## chromium diiodide [P21], +1.5% isotropic strain within the (010) plane
vdW-DF-C09 results
largest atomic spin magnetic moment: 3.754 μB
experiment: unstrained CrI2 (Cmc21): ordered moment 2.95 μB (for Cr, 8 K, time-of-flight neutron powder diffraction)

## elpasolite cesium sodium yttrium chloride
DFT-LDA results
cell volume per atom: 28 Å³/atom
experiment: volume 30.97 Å³/atom (diffraction)

## Cu2In2SeS3 [C2]
PET-MAD-S 1.6 (machine-learned potential) results
polycrystalline shear modulus in the Voigt-Reuss-Hill approximation: 23.29 GPa
E_VRH: 62.57 GPa
VRH Poisson's ratio: 0.343
polycrystalline longitudinal sound velocity: 4.410 km/s
polycrystalline shear wave velocity: 2.154 km/s
elastic-constant Debye temperature T_D: 257.1 K

## Fe2CoPdB4 [Pm]
PET-OMat-S (machine-learned potential) results
remark: without LO-TO splitting
top zone-centre optical mode: 763 1/cm

## hafnium titanate [Pmmn]
DFT (PBE) results
calculated smallest direct gap: 2.303 eV

## MnZn3 [Cmmm], at the lattice parameters of MnCu3
DFT (PBE) results
density of states within about 0.2 eV of the Fermi energy: 0.598 states/eV per atom
average electron speed at the Fermi level: 3.548 10⁵ m/s
degree of spin polarisation around E_F: -9.58 %
largest atomic spin magnetic moment: 2.045 μB
experiment: unstrained MnZn3 (α): ordered moment 2.5 μB (for Mn, neutron diffraction)

## ZnCdV2O7 [C2], ordered C2 structure with 33% unlike-atom pairs
PET-OMAD-S (machine-learned potential) results
remark: doubtful
cell volume per atom: 13 Å³/atom

## Sn3ZnO4, free-standing 2D crystal, in-plane ε_xx = ε_yy = +4.5%
DFT (PBE) results
CBM effective mass: 0.49 m_0

## Mo3ReS6Se2 [Cm], +4.5% shear strain between [100] and [010]
r2SCAN+D3(BJ) results
density of states within about 0.4 eV of the Fermi energy: 0.261 states/eV per atom
strain energy: 2.289 meV atom⁻¹
shearing stress (τ): 0.833 GPa

## WMoCuAl5 [P4/mmm], -1.5% isotropic strain within the (110) plane
EAM (force field) results
strain energy: 4.388 meV atom⁻¹
mean biaxial stress (tension positive): -2.961 GPa

## PdAu [R-3m], -1% isotropic strain within the (0001) plane
DFT (PBEsol) results
unit cell dimension a: 2.804 Å
lattice parameter c: 13.90 Å
crystal density: 15.96 g/cc
average nearest-neighbour interatomic distance: 2.804 Å
minimum first-shell distance around Au: 2.804 Å
longest center-to-vertex distance in the Au coordination polyhedron: 2.827 Å

## AuMnVF6 [P42nm]
PBE+U results
formation enthalpy: -2.5 eV atom⁻¹

## BiSbSe3 [Pmc21]
DFT (PBE) results
calculated smallest direct gap: 0.786 eV

## In2GaAlO6 [R3], shear strain of +3% between the [11-20] and [1-100] directions
PBE0@PBE results
calculated energy gap: 4.5 eV

## GeBiGaSe4 [I-4m2], at a pressure of 1 GPa
SevenNet-l3i5 (machine-learned potential) results
cell volume per atom: 25 Å³/atom

## CuBeN [P21/c]
vdW-DF2 results
CBM effective mass: 0.54 m_0

## Cs2CdS2O6 [R-3m]
SevenNet-0+D3(BJ) (machine-learned potential) results
formation enthalpy: -1.7 eV atom⁻¹

## gadolinium scandate [P3m1]
r2SCAN meta-GGA results
total magnetic moment per atom: 1.4 Bohr magnetons per atom

## RhCo [P-6m2]
SevenNet-l3i5 (machine-learned potential) results
bulk elastic modulus: 184 GPa

## InGaN2 [P3m1], (10-10) in-plane biaxial strain of +2%, no out-of-plane cell relaxation
GFN1-xTB (tight binding) results
remark: without LO-TO splitting
top zone-centre optical mode: 436 1/cm

## SiGe5N8 [Cc]
DFT (PBEsol) results
minimum first-shell distance around Si: 1.738 Å
longest center-to-vertex distance in the Si coordination polyhedron: 1.751 Å

## CuBiSeCl2 [Cmcm], +0.8% isotropic strain within the (001) plane
rev-vdW-DF2 results
strain energy: 0.150 meV atom⁻¹

## GaAlSbAs [R3m]
DFT (PBEsol) results
remark: without LO-TO splitting
top zone-centre optical mode: 323 1/cm

## NiCoAl2 [P4/mmm], at the lattice parameters of RhCoAl2
DFT (PBE) results
average nearest-neighbour interatomic distance: 2.530 Å
average Ni-site bond length (14 nearest neighbors): 2.718 Å

## SnGe3Si2N8 [Pm], +1.2% isotropic strain within the (001) plane
r2SCAN meta-GGA results
cell volume per atom: 12 Å³/atom

## PtCu2 [P-3m1], +1.5% isotropic strain within the (0001) plane
DFT (PBE) results
unit cell dimension a: 2.739 Å
lattice parameter c: 6.315 Å
crystal density: 13.04 g/cc
average nearest-neighbour interatomic distance: 2.581 Å
minimum first-shell distance around Cu: 2.529 Å
longest center-to-vertex distance in the Cu coordination polyhedron: 2.739 Å

## Ta2WMoSe8 [P3m1]
PBE+D3(BJ) results
cell volume per atom: 21 Å³/atom

## ZrHf3O8 [P2/m]
SevenNet-0 (machine-learned potential) results
polycrystalline shear modulus in the Voigt-Reuss-Hill approximation: 89.92 GPa
E_VRH: 233.3 GPa
VRH Poisson's ratio: 0.297
polycrystalline longitudinal sound velocity: 6.198 km/s
polycrystalline shear wave velocity: 3.329 km/s
elastic-constant Debye temperature T_D: 472.2 K

## VPtSSe3 [P3m1]
DFT (PBEsol) results
density of states within about 0.2 eV of the Fermi energy: 0.458 states/eV per atom
degree of spin polarisation around E_F: 76.68 %
largest atomic spin magnetic moment: 1.357 μB

## CCdTS [I-42m], at the lattice parameters of Cu2CdSnSe4
PET-OMat-S+D3(BJ) (machine-learned potential) results
remark: without LO-TO splitting
top zone-centre optical mode: 272 1/cm

## Pb2O3 [Cmcm], +2% uniaxial strain along [100], other dimensions held
DFT (PBEsol) results
strain energy: 3.425 meV atom⁻¹
applied uniaxial stress (σ > 0 for tension): 3.977 GPa

## C14 HfFe2 [P63/mmc]
DFT (PBEsol) results
total magnetic moment per atom: 0.9 Bohr magnetons per atom
experiment: HfFe2 (Fd-3m): saturation moment per atom 1.12 μB (4.2 K, saturation magnetization)